Calculated properties

DFT (PBE) run on MnP-type PdSi [Pnma] finished: lattice constant a = 5.650 Å, cell parameter along the b axis = 3.434 Å, c-axis length = 6.204 Å [measured: a = 5.65, b = 3.4, c = 6.15 Å (powder, X-ray diffraction, on the paper's own axes)]
DFT (PBE) run on orthorhombic yttrium scandium indium nitride YScInN3 [Imm2] finished: lattice constant a = 3.337 Å, cell parameter along the b axis = 4.734 Å, c-axis length = 9.914 Å, density = 6.163 g cm⁻³, mean NN distance = 2.304 Å, closest atom–atom distance = 2.262 Å
DFT (PBEsol) run on magnesium zinc oxide MgZnO2, thin film exposing the (010) face, about 11 Å thick ({10-10} on the underlying hexagonal axes) finished: lattice constant a = 3.273 Å, cell parameter along the b axis = 5.161 Å, mean NN distance = 1.931 Å, separation of the outermost nuclei along the surface normal = 9.340 Å
DFT (PBE) run on TaNbC2 [P-6m2], P substituting for C, 25% P finished: lattice constant a = 3.150 Å, c-axis length = 5.787 Å, doped-site bond distance d_avg, averaged over the 6 nearest neighbours = 2.618 Å, change in average atomic volume = 10.68 %
DFT (PBEsol) run on trigonal gallium aluminum antimonide Ga3AlSb4 [P3m1] finished: lattice constant a = 4.316 Å, c-axis length = 14.21 Å, density = 5.238 g cm⁻³, mean NN distance = 2.647 Å, closest atom–atom distance = 2.645 Å
r2SCAN+D3(BJ) run on trigonal ZrHf2S3Se3 [P3m1] finished: lattice constant a = 3.697 Å, c-axis length = 18.08 Å
r2SCAN meta-GGA run on tetragonal barium titanium tin oxide Ba2TiSnO6 [P4/mmm] finished: lattice constant a = 4.075 Å, c-axis length = 8.114 Å, density = 6.622 g cm⁻³, mean NN distance = 2.172 Å, average distance between Ti and its 6 nearest neighbours = 2.010 Å
DFT (PBE) run on TaNbRu2 [P4/mmm], Hf substituting for Ta, 1 in 8 finished: lattice constant a = 3.074 Å, c-axis length = 6.819 Å, doped-site bond distance d_avg, averaged over the 8 nearest neighbours = 2.728 Å, change in average atomic volume = 0.234 %